Computed values

osbornite (TiN) / BLYP (remark: doubtful: it includes the strain energy of another functional's geometry) / formation energy -1.63 eV/atom; vs experiment: formation enthalpy -80.5 kcal/mol (face-centred cubic)
CuScSe2 in I-42d / r2SCAN / calculated smallest direct gap 1.465 eV
LaCI, neutral I vacancy in a sheet, cell size N_atoms = 24 / PBEsol (remark: doubtful) / work function 4.14 eV
body-centered cubic K, (001)-oriented surface, t_film = 5.2 Å / WC / calculated band gap 0.00 eV; vs experiment: bulk K (Im-3m): band gap 0 eV (a metal, no gap)
wurtzite GaN in P6₃mc, #186, neutral F in an interstitial position, biaxially strained by +1% in the (0001) plane, supercell of 36 atoms, nitrogen-rich / PET-MAD-S 1.6 (machine-learned potential) / formation energy 0.30 eV
hexagonal Cr₃Te₂Se in P-6m2, #187, (11-20)-oriented surface, t_film = 5.7 Å / PBE / net magnetic moment 2.00 μB/atom
K2NaAlF6 in Fm-3m, (110) surface, 11.5 Å film / PBEsol / surface energy 0.50 J/m2
hexagonal HfNbN₂ in P-6m2, #187, (11-20)-oriented surface, t_film = 9.1 Å / PET-OMAD-S (machine-learned potential) / surface energy 2.46 J/m2